First-principles data

Q: What does MACE-MPA-0 (machine-learned potential) give for CuAu₃Re (space group C2/c, no. 15) ((100) biaxial strain, ε = -3%) (remark: doubtful: the cells may differ in a second way, such as a distortion that only some of them made, so their differences needn't come from the stated change)?
A: The volume is 16 Å³ per atom.

Task: estimate the r2SCAN meta-GGA result for Ga₃In₂As₅ (space group Imm2, no. 44) ((001) biaxial strain, ε = +1%).
Answer: volume 25 Å³ per atom

Q: What does DFT (PBEsol) give for Hf6C2B (space group P-31c)?
A: The formation enthalpy is -0.6 eV per atom.

Task: estimate the MACE-MPA-0 (machine-learned potential) result for Ta₆HfP₄ (space group P6̄m2, no. 187) (remark: doubtful: the cell is unstable against strain in DFT).
Answer: elastic stiffness constant C44 96.69 GPa, ν_VRH 0.338, longitudinal sound velocity v_l (polycrystalline) 5.035 km/s, S-wave velocity of the polycrystalline material 2.490 km/s and Θ_D (elastic) 329.6 K

Q: What does DFT (PBEsol) give for Fe₃Cd₂Ge (space group R3̄m, no. 166)?
A: The formation enthalpy is 0.1 eV per atom.

Q: What does r2SCAN meta-GGA give for MoNi2Ga (space group P4/mmm)?
A: The electronic density of states near the Fermi level (within about 0.2 eV) is 0.777 states/eV per atom and the Fermi velocity averaged over the Fermi surface is 3.918 10⁵ m/s.

Task: estimate the PET-MAD-S 1.6 (machine-learned potential) result for Ga₂In₃N₂Sb₃ (space group C2, no. 5).
Answer: compression modulus 68 GPa

Q: What does rev-vdW-DF2 give for Pb₂W₂S₅Se₃ (space group P3m1, no. 156)?
A: The electronic density of states near the Fermi level (within about 0.4 eV) is 0.522 states/eV per atom.

Task: estimate the r2SCAN meta-GGA result for Al₃Co₄Si (space group P4/mmm, no. 123).
Answer: elastic stiffness constant C13 145.7 GPa, elastic stiffness constant C33 297.4 GPa, elastic stiffness constant C44 153.2 GPa, largest single-site spin moment (m_max) 0.725 μ_B, μ_orb of the most magnetic element 0.008 μ_B and ν_VRH 0.249

Q: What does r2SCAN meta-GGA give for Sn₈CuIn (space group C222, no. 21)?
A: The volumetric mass density is 7.163 g cm⁻³, the average nearest-neighbor distance is 2.813 Å, the lattice parameter along the a axis is 6.542 Å, the unit cell dimension b is 12.11 Å, the cell parameter along the c axis is 6.604 Å and the ⟨d⟩ from the In site to its 8 NNs is 3.105 Å.

Task: estimate the SOGGA11 result for VAsSiO (space group Pmma, no. 51).
Answer: formation enthalpy -0.6 eV per atom

Q: What does HSE06 hybrid DFT give for L12 TiAl3 (space group Pm-3m)?
A: The electronic density of states near the Fermi level (within about 0.2 eV) is 0.507 states/eV per atom, the Fermi velocity averaged over the Fermi surface is 5.712 10⁵ m/s, the Hill shear modulus is 76.83 GPa, the Young's modulus E in the Hill approximation is 188.5 GPa, the elastic stiffness constant C11 is 209.5 GPa and the elastic stiffness constant C12 is 67.52 GPa.
Experiment gives TiAl3 (tI8, I4/mmm) a shear modulus of 93 GPa (polycrystal, average of single-crystal constants). Experiment gives TiAl3 (I4/mmm) a Young's modulus of 215 GPa.

Q: What does HSE06 hybrid DFT give for chalcopyrite CdSnAs2 (space group I-42d)?
A: The theoretical min. direct gap is 0.283 eV.
As measured, CdSnAs2 (I-42d) has a band gap of 0.26 eV.

Task: estimate the DFT (PBEsol) result for TiPd2 (space group I4/mmm) (at 15 GPa).
Answer: volume 14 Å³ per atom

Task: estimate the GW (G0W0 from r2SCAN) result for In₂ZnGeO₆ (space group R3, no. 146) (uniaxial strain ε = -1.6% along [0001]).
Answer: theoretical band gap 3.4 eV

Q: What does DFT-LDA give for Sc5SeS4 (space group R-3m)?
A: The volume is 17 Å³ per atom.